Computed values

| Compound | Space group | Case | Theory | Remark | Result | measured |
|---|---|---|---|---|---|---|
| F$_3$InSn | No. 8 | (111) surface | r2SCAN+rVV10 | perhaps lowered by a distortion | surface energy 0.29 J/m² | - |
| Bi$_2$HgO$_5$ | No. 61 | - | HSE06 hybrid DFT | - | calculated least direct gap 1.29 eV | - |
| CNS2F5 | P-1 | - | r2SCAN+rVV10 | - | net magnetic moment 0.00 μB per atom | - |
| CZnZr$_2$ | No. 63 | - | r2SCAN meta-GGA | - | density 6.60 g/cm³; energy above competing phases 11 meV/atom; cohesive energy 5.80 eV/atom; states at Fermi level 0.37 per eV per atom | - |
| spinel Cr$_2$O$_4$Zn | - | - | a learned potential, quasi-harmonic to first order, on a structure that the potential relaxed and DFT didn't | - | thermal expansion along c at 300 K by a learned potential 4.7 10⁻⁶/K | linear thermal expansion coefficient 7.67 10⁻⁶/K (normal spinel, 298 to 1240 K, high-temperature powder X-ray diffraction) |
| PbSe$_3$ | No. 11 | - | G₀W₀@HSE06 with spin-orbit coupling | - | inversion energy by G0W0 (negative if inverted) 0.95 eV; margin of the class by G0W0 0.95 eV | - |
| Mn$_4$P$_2$Zr | No. 136 | - | r2SCAN meta-GGA | - | volume 13.2 Å³ per atom | - |
| Se$_7$Sn$_5$ | No. 12 | - | r2SCAN+rVV10 | - | net magnetic moment 0.00 μB per atom | - |
| B$_4$Ir$_4$Sr | No. 86 | - | r2SCAN meta-GGA | - | shear modulus 86 GPa; Young's modulus 230 GPa | - |
| Co$_2$GeLaN | No. 63 | (110) surface | r2SCAN meta-GGA | - | surface energy 1.45 J/m² | - |
| ZnGaPS | R3m | - | AFQMC on cohesion (against r2SCAN) | - | correction by AFQMC to the cohesive energy 0.07 eV per atom | - |
| γ-O$_2$Te | No. 19 | - | r2SCAN meta-GGA | - | net magnetic moment 0.00 μB per atom | - |